r2SCAN meta-GGA run on 2H-zinc sulfide, Cd_Zn defect, 1 out of 18 finished: unit-cell edge length a = 3.824 Å, unit-cell edge length c = 6.274 Å, average of the 4 shortest interatomic distances from the doping site = 2.505 Å, volume change per atom = 1.522 %
SevenNet-0 (machine-learned potential) run on Zr3NbN4 (space group Pm-3m, no. 221) finished: mean atomic volume = 12.1 Å^3/atom
rev-vdW-DF2 run on WMoSe4 (space group Pmmn, no. 59), neutral Se_Mo defect, 24-atom cell, chemical potentials of the pure elements finished: defect formation energy = 5.12 eV
HSE06 hybrid DFT run on Cu2InAlO4 (space group C2/m, no. 12), neutral H_i defect, 32-atom supercell, -0.5% in-plane biaxial strain, (001)-oriented in the ordered crystal's frame finished: computed energy separation between the highest filled and lowest empty states = 1.428 eV, net spin magnetisation per cell = 1 μ_B, largest on-site spin moment = 0.246 μ_B
WC run on MoCoSi (space group F-43m, no. 216), Al_Si defect, 25% Al doping (remark: doubtful: the average over energy may be far from the value at the Fermi level itself, and can even change the other way) finished: density of states within about 0.4 eV of the Fermi energy = 0.936 states/eV per atom, degree of spin polarisation around E_F = 4.81 %
PBEsol+U run on NaSrPbLaTi4O12 (space group P-42m, no. 111) (remark: doubtful: it includes the strain energy of another functional's geometry) finished: mixing enthalpy with respect to P-42m NaSr2LaTi4O12 and P-42m NaPb2LaTi4O12 = 1.859 meV/atom
HSE06@PBE run on aluminum nitride (AlN) (space group F-43m, no. 216), (110) face, 6.2-Å-thick slab finished: E_vac − E_VBM = 6.69 eV [measured: AlN (P63mc): ionisation energy = 9.5 eV (air-exposed epitaxial film, unchanged after sputter and anneal, synchrotron ARUPS)]
DFT (PBEsol) run on HfTa2NbC4 (space group C2/m), neutral Hf-on-Ta antisite, 32-atom cell, from the pure elements finished: defect formation energy = -0.63 eV
PBEsol+D3(BJ) run on In2SeS (space group P3m1, no. 156), two-dimensional structure, 4 ML (remark: doubtful) finished: CBM depth below vacuum = 5.26 eV
DFT (PBEsol) run on SnC3Si8 (space group C222, no. 21) finished: average distance between C and its 4 nearest neighbours = 1.993 Å
DFT (PBEsol) run on silica (SiO2) (space group P2_1, no. 4), (100) face, 13.0-Å-thick slab finished: E_vac − E_VBM = 6.97 eV [measured: SiO2 (amorphous): ionisation energy = 9.4 eV]
DFT-LDA run on MgInAl2Si2 (space group Pmn21) finished: density of states within about 0.4 eV of the Fermi energy = 0.334 states/eV per atom
DFT (PBE) run on WC-type tantalum carbide, O_C defect, 1 out of 18 finished: density of states within about 0.4 eV of the Fermi energy = 0.705 states/eV per atom
DFT-LDA run on zinc-blende SiGe, neutral Ge_i defect, in the silicon-rich limit, using a cell of 32 atoms (remark: doubtful: it includes the strain energy of another functional's geometry) finished: defect formation energy = 3.33 eV
PBE+D3(BJ) run on NbWS3Te (space group P3m1, no. 156), P_S defect (site 2 of 3), 1 out of 12 finished: substitutional energy = 1.73 eV
HSE06@PBE run on Sb2SeSTe (space group P2/m, no. 10), two-dimensional structure, 3 ML finished: CBM depth below vacuum = 4.55 eV
DFT (PBEsol) run on SnGe2O6 (space group C2, no. 5) finished: polycrystalline shear wave velocity = 1.734 km/s, elastic Debye temperature θ_D = 235.2 K
r2SCAN meta-GGA run on Ti2MoWSi8 (space group C222, no. 21) finished: density of states within about 0.4 eV of the Fermi energy = 0.324 states/eV per atom
revPBE run on zinc metasilicate (ZnSiO3) (space group C2/m, no. 12), (100) face, 10.0-Å-thick slab finished: CBM depth below vacuum = 4.54 eV
MACE-MPA-0 (machine-learned potential) run on Zr2TeSe3, two-dimensional structure finished: mixing energy relative to isostructural ZrSe2 and ZrTe2 sheets = 0.506 meV/atom
DFT-LDA run on AgO4I (space group I-42m, no. 121), Se_I defect, 1 out of 4 (remark: doubtful: it includes the strain energy of another functional's geometry) finished: substitutional energy = -2.14 eV
r2SCAN meta-GGA run on niobium disulfide (NbS2), Cl_S defect in a sheet, 1 out of 24 finished: work function = 5.63 eV
DFT-LDA run on germanium nitride (Ge3N4) (space group I-43d, no. 220), Al_Ge defect, 1 out of 12 (remark: doubtful: it includes the strain energy of another functional's geometry) finished: substitutional energy = -1.34 eV
revPBE run on (100) AuCuSn2 surface (space group Pnnm, no. 58), 10.5-Å-thick slab (remark: doubtful: it includes the strain energy of another functional's geometry) finished: γ_surf = 0.72 J m-2
DFT (PBEsol) run on CdSnSb2 (space group R3m, no. 160) finished: unit-cell edge length a = 4.626 Å, unit-cell edge length c = 22.23 Å
DFT (PBE) run on dimanganese antimonide (Mn2Sb) (space group P4/nmm, no. 129), (100) face, 3.9-Å-thick slab (remark: not the ground state) finished: total magnetic moment per atom = 2.36 Bohr magnetons per atom
rev-vdW-DF2 run on Ge2TeSe (space group Pmc2_1, no. 26), two-dimensional structure, 3 ML (remark: doubtful) finished: energy of cleavage = 0.45 J m-2
MS2 run on r-boron nitride (space group R3m, no. 160) finished: computed bandgap = 4.49 eV [measured: optical gap = 5.95 eV (3-layer polytype, 8 K, micro-photoluminescence)]
SevenNet-0 (machine-learned potential) run on Zr5Al2C3 (space group C2/m, no. 12), P_C defect (site 2 of 2), 1 out of 9 finished: substitutional energy = -0.37 eV
PET-MAD-S 1.6 (machine-learned potential) run on WMo2 (space group P-3m1, no. 164), Ta_W defect, 1 out of 9 finished: substitutional energy = -0.40 eV
DFT (PBE) run on Hf3CN2 (space group P-3m1, no. 164), Pb_Hf defect (site 2 of 3), 16.7% Pb doping finished: density of states within about 0.4 eV of the Fermi energy = 0.190 states/eV per atom
DFT (PBEsol) run on TaMo3N4 (space group P-6m2), Nb substituting for Ta, 1 in 4 finished: substitutional energy = -0.07 eV